Simulation summary

PBE run on HfN2W in P4/mmm finished: heat of formation = -0.76 eV/atom
r2SCAN run on Mo3Cr3Sn2 in R32 finished: mean atomic volume = 15.1 Å3/atom
SevenNet-l3i5 (machine-learned potential) run on CdSe in Fm-3m finished: mean atomic volume = 23.8 Å3/atom [experimental value: CdSe (P63mc): volume = 28.05 Å³/atom (diffraction)]
PBE run on MgPbSSe in Pmm2 finished: average electron effective mass = 0.13 m0
PBEsol run on GeRu in Pm-3m (remark: without LO-TO splitting) finished: highest Γ-point phonon frequency = 165 cm^-1
GFN1-xTB (tight binding) run on rock-salt VN in Fm-3m finished: Voigt–Reuss–Hill shear modulus = 45.72 GPa, Young's modulus E in the Hill approximation = 125.2 GPa, stiffness matrix element C11 = 211.7 GPa, stiffness matrix element C12 = 133.7 GPa, stiffness matrix element C44 = 50.80 GPa, Voigt-Reuss-Hill Poisson ratio ν_VRH = 0.369 [experimental value: shear modulus = 142 GPa (NaCl type), Young's modulus = 380 GPa (cubic, 298 K); VN (Fm-3m): C44 = 133 GPa (film, line-focus acoustic microscopy), Poisson's ratio = 0.256 (film, VRH average of measured elastic constants); VN (cubic, Fm-3m): C11 = 530 GPa (epitaxial single-crystal film on MgO(001), 1.2 um thick, SAW velocity directional variation), C12 = 142 GPa (epitaxial single-crystal film on MgO(001), 2.6 um thick, SAW velocity directional variation)]
PBE+D4 run on wurtzite AlSb, -2.4% biaxial strain parallel to (0001) finished: energy difference ΔE with respect to the unstrained lattice = 13.16 meV/atom, half-trace of the in-plane stress tensor (compression negative) = -3.121 GPa
LDA run on Nb2P3Ta in Cm (remark: doubtful: it includes the strain energy of another functional's geometry) finished: heat of formation = -1.07 eV/atom
PBEsol run on NbScSi2 in Pmn2_1, +1.2% biaxial strain parallel to (010) finished: lowest optical-branch frequency at the BZ center (negative for an imaginary mode) = 150.3 cm^-1
GW (G₀W₀@PBEsol) run on AlGaIn2O6 in P-6m2, under 2 GPa pressure finished: calculated band-gap energy = 3.89 eV
PBEsol run on Li2HfO3 in C2/c finished: static dielectric constant κ = 24.3
r2SCAN run on ordered Ge0.375Si0.625 in Cm, under 6 GPa pressure finished: longest Ge bond length in the first coordination shell = 2.394 Å, volume change = -5.790 %